Task: estimate the DFT (r2SCAN) result for Hf2Ni2Bi3 [R3m, no. 160].
Answer: volume 24.3 Å³/atom

Task: estimate the r2SCAN with spin-orbit coupling result for PbSe2 [I4/mcm, no. 140].
Answer: inversion energy by r2SCAN (negative if inverted) 0.90 eV

Q: What does DFT (r2SCAN) give for LaPdSn [P-62m]?
A: The phonon-limited resistivity at 300 K is 47.1 μΩ cm.

Task: estimate the DFT (r2SCAN) result for LiLaF4 [I4_1/a, no. 88].
Answer: density 4.48 g/cm³, energy above competing phases 43 meV/atom and cohesive energy 5.52 eV/atom

Q: What does DFT (PBEsol) give for V2Re2RuSi [Cmmm]?
A: The net magnetic moment is 0.00 μB/atom.

Q: What does r2SCAN+rVV10 give for PbPtF4 [I4/mcm, no. 140]?
A: The net magnetic moment is 0.00 μB/atom.

Q: What does r2SCAN+rVV10 give for BaNiP [P63/mmc]?
A: The share of sunlight that a flat surface absorbs is 49 %, the plasmonic quality −ε1/ε2 at 633 nm is 0.12 and the reflectance at 633 nm is 55 %.

Q: What does DFT (r2SCAN) give for SrPt2Ge [R-3m, no. 166]?
A: The density is 10.37 g/cm³, the cohesive energy is 5.03 eV/atom and the states at Fermi level is 0.44 per eV per atom.

Experiment gives SnF2 (P212121) a volume of 18.11 Å³/atom (diffraction).
Q: What does rev-vdW-DF2 give for SnF2 [Cmcm, no. 63]?
A: The volume is 18.3 Å³/atom.

Q: What does DFT-LDA give for Rb2MgSiO4 [I-4, no. 82]?
A: The density is 3.98 g/cm³.

Q: What does r2SCAN+rVV10 give for RbCd4Sb3 [P4/mmm, no. 123]?
A: The density is 6.06 g/cm³, the energy above competing phases is 2 meV/atom, the cohesive energy is 2.06 eV/atom and the states at Fermi level is 0.06 per eV per atom.

Q: What does PBEsol, of the electrons alone, at long wavelengths give for cubic BaZrO3 [Pm-3m]?
A: The refractive index is 2.221 and the birefringence is 0.000.

Q: What does DFT (r2SCAN) give for Li2Pt2B [P4/mbm, no. 127]?
A: The net magnetic moment is 0.00 μB/atom.

Q: What does DFT (r2SCAN) give for LuBeF5 [P4/n, no. 85]?
A: The energy above competing phases is 44 meV/atom.

Task: estimate the r2SCAN+rVV10 result for Cs2Hg3Ge2S8 [P-1].
Answer: mean electron effective mass 0.36 m_e

Q: What does r2SCAN with spin-orbit coupling give for GeTe3I2 [P-3m1]?
A: The spin splitting at the valence edge in r2SCAN is 0.000 meV, the Rashba coefficient of the valence edge in r2SCAN is 0.00 eV Å, the spin splitting at the conduction edge in r2SCAN is 0.000 meV, the Rashba coefficient of the conduction edge in r2SCAN is 0.00 eV Å and the valley splitting of the valence edge in r2SCAN is 0.000 meV.

Q: What does r2SCAN, from the Fermi surface give for Na5Sn2 [R-3m, no. 166]?
A: The mean plasma frequency is 2.87 eV.

Task: estimate the r2SCAN+rVV10 result for In3AlSe6 [P1, no. 1].
Answer: density 5.08 g/cm³, energy above competing phases 5 meV/atom and cohesive energy 3.54 eV/atom

Task: estimate the DFT (r2SCAN) result for Li2TbO2 [I4/mmm, no. 139].
Answer: density 7.02 g/cm³, energy above competing phases 382 meV/atom and states at Fermi level 0.15 per eV per atom

Task: estimate the DFT (r2SCAN) result for Mg2RuZn [Fm-3m, no. 225].
Answer: mean absorption of a small sphere in water from 700 to 1350 nm 5.5 μm² per μm³ and mean absorption of a small sphere in water from 400 to 700 nm 20.5 μm² per μm³

Task: estimate the hybrid DFT (HSE06) result for Li2GaBO4 [I-4, no. 82].
Answer: volume 8.9 Å³/atom

When Bi2O3 (P21/c) is measured, the formation enthalpy is -138 kcal/mol, or -1.2 eV/atom (298 K).
Task: estimate the DFT (r2SCAN) result for β-Bi2O3.
Answer: formation energy -1.27 eV/atom

Q: What does DFT (r2SCAN) give for TlLaGeS4 [P2_1, no. 4]?
A: The density is 4.78 g/cm³, the energy above competing phases is -15 meV/atom and the cohesive energy is 4.35 eV/atom.

Task: estimate the DFT (r2SCAN) result for CaBiSbO6 [P312, no. 149].
Answer: density-of-states mass of the electrons 0.46 mₑ, electron mass in the lightest direction 0.43 mₑ, electron mass in the heaviest direction 0.60 mₑ, electrons' distance to the next band at their edge 3.43 eV, density-of-states mass of the holes 8.04 mₑ and hole mass in the lightest direction 2.57 mₑ